## NaAg2 [Fd-3m]
r²SCAN results
average volume per atom: 20.6 Å^3/atom
lab value: volume = 20.72 Å³/atom (diffraction)

## Ge1 Hf1 Te4 [Cmc2_1, #36]
HSE06+D3 results
magnetic moment per atom: 0.00 Bohr magnetons per atom

## Ge1 Te1 Th1 [I4/mmm, #139]
r2SCAN+rVV10 results
average volume per atom: 27.1 Å^3/atom

## KNaTe3 [Pmmn]
HSE results
calculated electronic band gap: 0.83 eV

## ZrRhP [Pnma]
r²SCAN results
calculated density: 8.15 g/cc
energy above the convex hull of competing phases: -199 meV/atom
atomization energy per atom: 6.23 eV per atom
total density of states (TDOS) at EF: 0.08 per eV per atom

## SrOsB [P4/nmm]
r2SCAN+rVV10 results
calculated density: 6.72 g/cc
atomization energy per atom: 5.82 eV per atom

## ScRh3B2 [P-62m]
r²SCAN results
E_f: -0.71 eV per atom

## Nb4 Sb1 Tc1 [P3m1, #156]
isotropic Eliashberg theory in r2SCAN results
isotropic Eliashberg Tc (r2SCAN): 2.1 K

## Pb1 Se3 Sr2 [P4/mmm, #123]
r2SCAN+rVV10 results
calculated density: 5.72 g/cc
energy above the convex hull of competing phases: 0 meV/atom
atomization energy per atom: 4.33 eV per atom

## Cs3 H3 S2 [C2/m, #12]
r²SCAN results
average volume per atom: 27.6 Å^3/atom

## Al3 Cu1 La1 [I4mm, #107]
r2SCAN+rVV10 results
magnetic moment per atom: 0.00 Bohr magnetons per atom

## sulvanite Cu3NbSe4 [P-43m, #215]
HSE results
magnetic moment per atom: 0.00 Bohr magnetons per atom

## ZrTiO4 [P2/c]
r²SCAN results
ε(0): 28.7
lab value: ZrTiO4 (Pbcn): static permittivity = 42 (ceramic, at 7 GHz)

## Mg2 N4 Sr1 W1 [I-42m, #121]
r²SCAN results
calculated electronic band gap: 3.32 eV

## Ag2 Au1 I3 [P3m1, #156]
r²SCAN results
calculated electronic band gap: 0.76 eV

## Ge1 Ir1 Ti1 [Pnma, #62]
r²SCAN results
average volume per atom: 15.2 Å^3/atom

## Ca1 In1 Mg1 [Pnma, #62]
r²SCAN results
spectral bandwidth of optical hyperbolicity: 0.00 eV
chroma in the L*a*b* color space: 4
L* colour parameter: 83
colour coordinate a*: 2
CIELAB b*: 4
lowest plasma energy ħω_p over all polarisations: 3.21 eV

## SrMgH4 [Cmc21]
optB86b-vdW results
calculated density: 2.61 g/cc
energy above the convex hull of competing phases: -3 meV/atom

## CaSb2 [Cmcm]
GGA-PBEsol results
magnetic moment per atom: 0.00 Bohr magnetons per atom

## RbYHgS3 [P21/m]
r²SCAN results
electronic contribution to the dielectric constant: 4.57

## SrMg2Al2 [I4/mmm]
r²SCAN results
calculated density: 2.45 g/cc
energy above the convex hull of competing phases: 30 meV/atom
atomization energy per atom: 2.63 eV per atom
total density of states (TDOS) at EF: 0.51 per eV per atom

## Ca1 Ga3 [Pm-3m, #221]
GGA-PBEsol results
calculated electronic band gap: 0.00 eV

## Ca1 Y3 [Pm-3m, #221]
r²SCAN results
average volume per atom: 35.7 Å^3/atom

## Na3 Nb1 Se4 [Pmn2_1, #31]
r2SCAN+rVV10 results
E_f: -1.11 eV per atom